Computed values

## ZrSnSe4 (P-4m2)
PET-OMat-S (machine-learned potential) results
remark: without LO-TO splitting
highest optical phonon frequency at Γ: 218 cm^-1

## BiGe2Sb3Te8 (Cm)
MACE-MPA-0 (machine-learned potential) results
remark: without LO-TO splitting
highest optical phonon frequency at Γ: 165 cm^-1

## Ga3InS2Se2 (P3m1), uniaxial strain ε = +3% along [1-100]
MACE-MPA-0+D3(BJ) (machine-learned potential) results
remark: without LO-TO splitting
highest optical phonon frequency at Γ: 304 cm^-1

## GaAlNP (P3m1), -1% biaxial strain in the (0001) plane
LDA results
remark: without LO-TO splitting
highest optical phonon frequency at Γ: 558 cm^-1

## rocksalt vanadium carbide (Fm-3m)
r²SCAN results
remark: without LO-TO splitting
highest optical phonon frequency at Γ: 542 cm^-1

## MoSe2, sheet, +2% uniaxial strain in its plane, at right angles to a shortest lattice vector, other dimensions held
PET-OMAD-S (machine-learned potential) results
remark: without LO-TO splitting
highest optical phonon frequency at Γ: 353 cm^-1

## wurtzite InP (P63mc), +4.5% shear strain between [11-20] and [1-100]
GFN1-xTB (tight binding) results
remark: without LO-TO splitting
highest optical phonon frequency at Γ: 337 cm^-1
measured: unstrained InP (zinc blende (B3), F-43m): highest zone-centre phonon 306.9 cm⁻¹ (confocal micro-Raman)

## ordered In0.5Al0.5N (P3m1), (0001) in-plane biaxial strain of +1.5%
r2SCAN+D3(BJ) results
remark: without LO-TO splitting
highest optical phonon frequency at Γ: 719 cm^-1

## half-Heusler BiNiSc (F-43m), (001) in-plane biaxial strain of -1.6%
SevenNet-0 (machine-learned potential) results
remark: without LO-TO splitting
highest optical phonon frequency at Γ: 191 cm^-1

## ordered In0.5Sc0.5N (P3m1)
r²SCAN results
remark: without LO-TO splitting
highest optical phonon frequency at Γ: 570 cm^-1

## α-titanium
PBEsol results
remark: without LO-TO splitting
highest optical phonon frequency at Γ: 193 cm^-1

## In3La (Pm-3m)
PET-OMAD-S (machine-learned potential) results
remark: without LO-TO splitting
highest optical phonon frequency at Γ: 138 cm^-1

## Be2PI (P3m1), on the lattice of Be2AsI
PBE+D3(BJ) results
remark: without LO-TO splitting
highest optical phonon frequency at Γ: 675 cm^-1

## gallium nitride, uniaxial strain ε = -2.4% along [1-100]
GFN1-xTB (tight binding) results
remark: without LO-TO splitting
highest optical phonon frequency at Γ: 464 cm^-1
measured: unstrained GaN (P63mc): highest zone-centre phonon 692 cm⁻¹ (300 K, inelastic x-ray scattering)

## zincblende cadmium selenide, (111) in-plane biaxial strain of -0.75%
PET-OMat-S (machine-learned potential) results
remark: without LO-TO splitting
highest optical phonon frequency at Γ: 158 cm^-1
measured: unstrained CdSe (zincblende, F-43m): zone-centre TO phonon 169 cm⁻¹ (300 K)

## N2VW (Pmm2)
PBEsol results
remark: without LO-TO splitting
highest optical phonon frequency at Γ: 650 cm^-1

## HfPtS4 (P2/m), (100) in-plane biaxial strain of -2.4%
SevenNet-0+D3(BJ) (machine-learned potential) results
remark: without LO-TO splitting
highest optical phonon frequency at Γ: 346 cm^-1

## AsB3P2 (I-4m2), uniaxial strain ε = +0.5% along [100]
MACE-MPA-0+D3(BJ) (machine-learned potential) results
remark: without LO-TO splitting
highest optical phonon frequency at Γ: 596 cm^-1

## NbO6Sr2Ti (P4/mmm)
PBE results
remark: without LO-TO splitting
highest optical phonon frequency at Γ: 632 cm^-1

## cuprite cuprous oxide, (111) in-plane biaxial strain of -1.2%
PET-OMAD-S (machine-learned potential) results
remark: without LO-TO splitting
highest optical phonon frequency at Γ: 664 cm^-1
measured: unstrained Cu2O (cuprite, Pn-3m): highest zone-centre phonon 605 cm⁻¹ (single crystal, infrared reflectance with Kramers-Kronig transformation)

## Pt3S2Se4 (C2/m), (001) in-plane biaxial strain of -0.8%
PET-MAD-S 1.6+D3(BJ) (machine-learned potential) results
remark: doubtful: it relaxed to a cell whose proportions differ from the given one's by over 8%; without LO-TO splitting
highest optical phonon frequency at Γ: 320 cm^-1

## rocksalt lanthanum monosulfide (Fm-3m), (001) in-plane biaxial strain of +2%
r²SCAN results
remark: without LO-TO splitting
highest optical phonon frequency at Γ: 262 cm^-1

## BaBrF (P4/nmm), using the BaFCl cell parameters
PBEsol results
remark: without LO-TO splitting
highest optical phonon frequency at Γ: 288 cm^-1

## CuCrS2 (R3m), +3% biaxial strain in the (0001) plane
r²SCAN results
remark: without LO-TO splitting
highest optical phonon frequency at Γ: 395 cm^-1

## 2H-copper aluminum oxide, pressurized to 5 GPa
PBEsol results
remark: without LO-TO splitting
highest optical phonon frequency at Γ: 858 cm^-1
measured: CuAlO2 (delafossite, R-3m) at ambient pressure: highest zone-centre phonon 767 cm⁻¹ (powder, Raman spectroscopy)

## gamma-molybdenum monocarbide (P-6m2)
LDA results
remark: without LO-TO splitting
highest optical phonon frequency at Γ: 632 cm^-1

## hexagonal gallium telluride
LDA results
remark: without LO-TO splitting
highest optical phonon frequency at Γ: 293 cm^-1
measured: GaTe (P63/mmc): highest zone-centre phonon 287.1 cm⁻¹ (film, micro-Raman)

## Co4NiSn10 (I4/mmm)
SevenNet-l3i5 (machine-learned potential) results
remark: without LO-TO splitting
highest optical phonon frequency at Γ: 143 cm^-1

## TaZr (Cmmm)
PET-OMAD-S (machine-learned potential) results
remark: without LO-TO splitting
highest optical phonon frequency at Γ: 132 cm^-1

## lithium aluminate (R-3m)
PBE results
remark: without LO-TO splitting
highest optical phonon frequency at Γ: 829 cm^-1

## ordered CdSe0.25Te0.75 (Pm)
r²SCAN results
remark: without LO-TO splitting
highest optical phonon frequency at Γ: 171 cm^-1

## K3Sb (P63/mmc)
vdW-DF-cx results
remark: without LO-TO splitting
highest optical phonon frequency at Γ: 139 cm^-1